formula; symmetry; system; method; atomic volume [Å^3/atom]; measured
Cd4HgSeTe4; I-4; +2.4% uniaxial strain along [110]; HSE06; 34; -
TiAl4GeO10; #38; -; r2SCAN+D3(BJ)-ATM; 10; -
FeCo4Sc5; #123; -; GGA-PBEsol; 14; -
zircon-type VLuO4; -; -; HSE06; 13; volume 12.80 Å³/atom (298 K, diffraction)
ZnPb2O2Br2; #12; -; BEEF-vdW; 23; -
CdBr2; #225; -; GGA-PBEsol; 27; -
cubic antiperovskite Ca3GeO; #221; -; BEEF-vdW; 22; volume 21.14 Å³/atom (diffraction)
TaYN2O; #46; -; r²SCAN; 12; -